Simulation summary

[vdW-DF-C09] alpha-titanium, ε_biax = -2.4% in the (0001) plane: volume = 16.3 Å³ per atom; vs experimental value: unstrained Ti (P63/mmc): volume 17.64 Å³/atom (diffraction)
[MACE-MPA-0 (machine-learned potential)] tetragonal HfWO5 (space group I4mm, No. 107), under 1.5 GPa pressure: volume = 19.7 Å³ per atom
[PBE] tetragonal Sr2HfSnO6 (space group P4/mmm, No. 123), under 4 GPa pressure: volume = 13.7 Å³ per atom
[PET-OMAD-S (machine-learned potential)] tetragonal Cd2YCP (space group P4mm, No. 99): volume = 19.1 Å³ per atom
[LDA] tetragonal HfZr3O8 (space group P-42m, No. 111), ε_biax = +2% in the (001) plane: volume = 11.0 Å³ per atom
[MACE-MPA-0 (machine-learned potential)] monoclinic SiGe (space group P21/m, No. 11), ε_biax = +2% in the (001) plane: volume = 22.4 Å³ per atom
[SevenNet-l3i5+D3(BJ) (machine-learned potential)] CuInBr4 (space group C2/m), at 0.5 GPa: volume = 26.1 Å³ per atom
[vdW-DF2] trigonal MgAl2SnO6 (space group P-3m1, No. 164), ε_biax = -2% in the (0001) plane: volume = 11.9 Å³ per atom
[PET-OMat-S (machine-learned potential)] trigonal HfTa (space group P-3m1, No. 164): volume = 20.3 Å³ per atom
[GFN1-xTB (tight binding)] trigonal SnGe2Si5 (space group P3m1, No. 156), under 2 GPa pressure: volume = 23.0 Å³ per atom
[PBE] monoclinic Ti3MoSi8 (space group P2/m, No. 10): volume = 14.1 Å³ per atom
[r2SCAN] Ag2CuSn (space group Pmn21), -0.5% biaxial strain in the (001) plane: volume = 17.2 Å³ per atom